Calculated properties

[MN15-L] SrY₂O₄ (Cmcm): computed widest band gap in the vicinity of the Fermi level = 3.765 eV, computed energy of the lowest unoccupied state relative to the highest occupied state = 3.765 eV [measured: SrY2O4 (Pnma): band gap 6.1 eV (vacuum-ultraviolet reflectance)]
[rVV10+SOC] UReB₄ (Cmmm) (remark: doubtful: it includes the strain energy of another functional's geometry): formation energy from the elements = -0.54 eV per atom
[HSE03] Mg₃Pd₃Ga₂ (001) surface (Cmcm), 6.5-Å-thick slab: workfunction = 4.27 eV
[r2SCAN+D3(BJ)] BaIrSnGe (100) surface (P4/nmm), 10.5-Å-thick slab: N(E) within ~0.2 eV of EF = 0.430 states/eV per atom